Computed values

Formula & Symmetry & Case & Theory & Remark & Result & observed \\
\hline
orthorhombic MoTi$_3$C$_2$Si$_2$ & Pmm2 & - & PBEsol & - & bulk modulus K 169 GPa & - \\
SnGe & Pmma & at 2 GPa & PBEsol & - & calculated band gap 0.00 eV & - \\
monoclinic SrLaN$_4$ & C2 & - & r2SCAN & - & formation enthalpy -0.83 eV/atom & - \\
Sr2Ag2AsPO8 & Amm2 & -2% uniaxial strain along [010] & r2SCAN & - & largest Ag–ligand distance in the first coordination shell 2.546 Å; mean transverse strain ε$_{trans}$ 0.618 % & - \\
W2AuPd3 & Pmm2 & +2.4% uniaxial strain along [001] & PBEsol & - & atomic volume 15.1 Å^3/atom & - \\
WC-type MoP & - & - & optB88-vdW & - & frequency of the lowest Γ-point optical mode (negative values denote imaginary frequencies) 380.9 cm⁻¹ & - \\
tetragonal CuIn$_4$AlSe$_8$ & P$\bar{4}$2m & - & HSE06 & without LO-TO splitting & highest phonon wavenumber at q = 0 (without LO–TO splitting) 367 cm⁻¹ & - \\
cubic CsCdCl3 & Pm-3m & +3% biaxial strain in the (001) plane & r2SCAN & - & calculated smallest valence-to-conduction band gap at the same k-point 2.782 eV & unstrained CsCdCl3 (P63/mmc): optical gap = 4.75 eV (optical absorption) \\
orthorhombic V$_6$NbMo & Amm2 & - & LDA & - & average DOS within approximately ±0.2 eV of the Fermi level 1.583 states/eV per atom & - \\
hexagonal MoPt & P$\bar{6}$m2 & same cell size and shape as MoRu & HSE06 & - & average DOS within approximately ±0.2 eV of the Fermi level 0.577 states/eV per atom; average v$_F$ 7.060 10⁵ m/s & - \\
rhombohedral Ga$_2$AlBSb$_4$ & R3m & - & PBEsol & - & formation enthalpy 0.12 eV/atom & - \\
Zn2InSb2 & P-3m1 & - & r2SCAN & - & atomic volume 25.0 Å^3/atom & - \\